| Crystal | Space group | System | measured | Theory | Remark | Result |
|---|---|---|---|---|---|---|
| diiron trioxide | R-3c | - | Fe2O3 (γ, Fd-3m): saturation moment per atom = 0.49 μB (approximate) | DFT-LDA | not the ground state | net magnetic moment μ 0.00 Bohr magnetons per atom |
| manganese monotelluride | P6_3/mmc | biaxial ε_∥ = +1.5%, (11-20) plane | unstrained MnTe (NiAs type, P63/mmc): a = 4.132, c = 6.712 Å; unstrained MnTe (hexagonal, P63/mmc): density = 6 g/cm³ (298 K) | DFT (PBEsol) | - | a-axis length 4.007 Å; c 6.282 Å; ρ 7.027 g/cc; average nearest-neighbor distance ⟨d_NN⟩ 2.777 Å; shortest Mn nearest-neighbour distance 2.777 Å; maximum distance from Mn to its first-shell neighbors 3.141 Å |
| NaMgAs | P4/nmm | at 1 GPa | - | DFT (PBEsol) | - | volume change -2.620 % |
| MnPd2Co2 | R3m | - | - | PET-OMat-S (machine-learned potential) | - | elastic tensor component C44 48.74 GPa; Poisson's ratio ν_H in the Hill approximation 0.334; aggregate compressional wave velocity V_P 4.756 km s⁻¹; transverse acoustic velocity v_T in polycrystalline form 2.377 km s⁻¹; Θ_D (elastic) 334.6 K |
| Hg2Cd2SeTe3 | R3m | biaxial ε_∥ = +0.75%, (0001) plane | - | Stillinger-Weber (force field) | - | V/N 32.6 A^3/atom |
| GeSi9 | I-4m2 | uniaxial [100] strain of -1.6% | - | GFN1-xTB (tight binding) | - | m_h* (harmonic average over directions) 0.288 m_e; energy relative to the unstrained structure 2.202 meV per atom; σ (uniaxial, tension positive) -2.001 GPa |
| antifluorite Rb2Se | Fm-3m | - | volume = 42.97 Å³/atom (diffraction) | r2SCAN+D4 | - | V/N 43.1 A^3/atom |
| NaBaCeBiO6 | F-43m | - | - | MACE-MPA-0 (machine-learned potential) | - | E_form -2.30 eV/atom |
| La2RuTiO6 | R-3 | - | - | DFT (PBE) | - | calculated lowest direct bandgap 0.984 eV |
| In4Cu7Au | P-3m1 | - | - | DFT (r2SCAN) | - | ρ 9.899 g/cc; average nearest-neighbor distance ⟨d_NN⟩ 2.618 Å; a-axis length 4.413 Å; c 10.95 Å; average Au-site bond length (8 nearest neighbors) 2.815 Å |
| rock-salt NaBr | Fm-3m | at 4.5 GPa | - | DFT (PBEsol) | - | m_h* (harmonic average over directions) 0.821 m_e |
| Sr2Bi2Te5 | P-3m1 | - | - | rVV10 | - | electronic DOS in a window of about ±0.2 eV centered on the Fermi energy 1.022 states/eV per atom |
| V2CSi | R-3m | - | - | vdW-DF-cx | - | electronic DOS in a window of about ±0.2 eV centered on the Fermi energy 0.986 states/eV per atom; ⟨v_F⟩ 2.817 10⁵ m/s |
| dimagnesium silicate | P-3m1 | uniaxial [0001] strain of -1% | - | PBE+D3(BJ) | - | m_h* (harmonic average over directions) 3.284 m_e |
| ilmenite-type zinc metagermanate | - | - | - | DFT (PBE) | - | m_h* (harmonic average over directions) 2.634 m_e |
| Ag2LiNa2F5 | Imm2 | at 6 gigapascals | - | DFT (PBE) | - | maximum distance from F to its first-shell neighbors 2.430 Å; volume change -9.166 % |
| LiSb2 | Pa-3 | - | - | DFT (PBE) | - | electronic DOS in a window of about ±0.4 eV centered on the Fermi energy 0.660 states/eV per atom |
| Ti2CN | R-3m | uniaxial [1-100] strain of +2.4% | - | PET-OMat-S (machine-learned potential) | - | energy relative to the unstrained structure 7.259 meV per atom; σ (uniaxial, tension positive) 9.790 GPa |
| HfSSe | - | nanosheet, -1% in-plane biaxial strain | - | HSE06@PBE | - | calculated lowest direct bandgap 1.571 eV |
| Ga2TeSe | P-3m1 | - | - | PBE+D3(BJ) | - | V/N 27.2 A^3/atom |
| SmFe6Ge6 | Cmcm | - | - | DFT (PBE) | - | V/N 14.4 A^3/atom |
| AlGaN2 | P3m1 | - | - | GW (G0W0 from PBE) | - | calculated band-gap energy 4.28 eV |
| barium iron tantalate | P4/mmm | biaxial ε_∥ = -1.5%, (001) plane | - | DFT (PBE) | not the ground state | net magnetic moment μ 0.41 Bohr magnetons per atom |
| WHfLi2O6 | R3 | uniaxial [0001] strain of +2.4% | - | HSE06@PBE | - | calculated band-gap energy 4.80 eV |